Calculated properties

| Crystal | Space group | Functional | Result | experimental value |
|---|---|---|---|---|
| Al2NbRu | I-4m2, no. 119 | GGA-PBEsol | cell length a 3.943 angstrom; unit-cell edge length c 7.692 angstrom | - |
| FeGa3 | P4_2/mnm, no. 136 | GGA-PBEsol | cell length a 6.202 angstrom; unit-cell edge length c 6.480 angstrom; volumetric mass density 7.061 g/cm^3; avg. NN distance rNN 2.357 angstrom; min. internuclear distance 2.344 angstrom | a = 6.26, c = 6.58 Å (diffraction) |